formula  symmetry  system  functional  remark  result  expt.
Mg2Cd4S3Se3  P3m1  at 4.5 GPa  B3PW91  -  calculated energy gap 2.55 eV  -
Ca2BN2H  R-3m  -  PET-MAD-S 1.6 (machine-learned potential)  -  volume 15.6 Å³/atom  Ca2BN2H (Pnma): volume 14.04 Å³/atom (diffraction)
MgCdZn2Te3Se  Cm  -  DFT-r2SCAN  -  m_h* (harmonic average over directions) 0.316 m0; highest phonon frequency at q = 0 for the cell used in the calculation 282.4 1/cm; alloy formation enthalpy from the I-42m parent compounds MgCdZn2Te4 and MgCdZn2Se4 9.918 meV atom⁻¹  -
HfVS2Se2  C2/m  -  DFT-r2SCAN  -  magnetization M 0.18 Bohr magnetons per atom  -
Cd2Hg2ZnSe5  R3m  under biaxial strain of +1.2% in the (10-10) plane  r2SCAN0  -  calculated direct gap E_g,dir 1.366 eV; E_strained − E_unstrained 1.992 meV atom⁻¹; mean biaxial stress (tension positive) 0.974 GPa  -
TiMo2Ru3  P4/mmm  fixed TiTa2Ru3 cell  r2SCAN+SOC  -  calculated energy gap 0.00 eV  -
RbCl2F  P4/mmm  +1% uniaxial strain along [100], other dimensions held  SCAN  -  calculated energy gap 2.65 eV  -
AgSeO4  P-1  fixed AgSO4 cell  MACE-MPA-0 (machine-learned potential)  without LO-TO splitting  highest Γ-point phonon frequency 730 1/cm  -
CaLa2Ir  R3m  at a pressure of 2 GPa  DFT-r2SCAN  -  calculated energy gap 0.00 eV  -
CoPt7  I4/mmm  -  EAM (force field)  -  compression modulus 286 GPa  -
FeCuB2  Imm2  -  DFT-HSE06  doubtful: a missing or small moment may come from starting with too little spin, or none; without LO-TO splitting  highest Γ-point phonon frequency 865 1/cm  -
Eu2Rh4AsP3  Amm2  -  DFT-HSE06  doubtful: the cell isn't fully relaxed  calculated energy gap 0.00 eV  -
CdAlAsS  R3m  -  DFT-PBEsol  -  volume 23.5 Å³/atom  -
MgScZr2N  P4/mmm  -  DFT-r2SCAN  -  resistivity ρ at 300 K 24.6 uOhm cm  -
ordered In0.25Al0.75N  P3m1  -  DFT-HSE06  -  calculated energy gap 2.67 eV  -
FrAsN2  Fd-3m  -  DFT-HSE06  -  calculated energy gap 1.15 eV  -
Rb2CdF2Cl2  I4/mmm  at a pressure of 3 GPa  vdW-DF3-opt2  without LO-TO splitting  highest Γ-point phonon frequency 379 1/cm  -
GeBi2Te4  R-3m  -  DD-RSH-CAM  -  calculated energy gap 0.80 eV  band gap 0.18 eV
K3AlGa2Sb3H3  Cm  -  MACE-MPA-0+D3(BJ) (machine-learned potential)  -  compression modulus 27 GPa  -
KAgZrF6  P312  -  rSCAN  -  calculated energy gap 3.80 eV  -
PrInSe2  Amm2  -  MVS  -  electronic density of states near the Fermi level (within about 0.2 eV) 0.727 states/eV per atom; average v_F 1.048 10⁵ m/s; spin polarization around the Fermi energy 82.88 %; largest on-site spin moment 2.012 Bohr magnetons  -
Ti3InB4  Pmmm  -  DFT-PBEsol  without LO-TO splitting  highest Γ-point phonon frequency 895 1/cm  -
copper selenophosphate (Cu3PSe4)  P-43m  -  DFT (LDA)  doubtful: it includes the strain energy of another functional's geometry  ΔE_f -0.10 eV per atom  -
ordered Mg0.75Zn0.25O  P4/mmm  uniaxial strain ε = -3% along [100]  DFT (LDA)  -  E_strained − E_unstrained 8.653 meV atom⁻¹; applied uniaxial stress (σ > 0 for tension) -10.04 GPa  -